| Crystal | Symmetry | measured | Functional | Result |
|---|---|---|---|---|
| Al3Na7O8 | P-1, #2 | volume = 12.83 Å³/atom (diffraction) | r2SCAN+rVV10 | volume 12.6 Å^3/atom |
| B19 CdAu(011) surface | - | - | r²SCAN | vacuum work function 4.40 eV |
| Mg4Ag3F12(100) surface | Im-3, #204 | - | r²SCAN | specific surface energy 0.56 J m⁻² |
| lakargiite (ZrCaO3) | - | Young's modulus = 180 GPa (ceramic) | r²SCAN | shear modulus of elasticity 94 GPa; Young's modulus 236 GPa |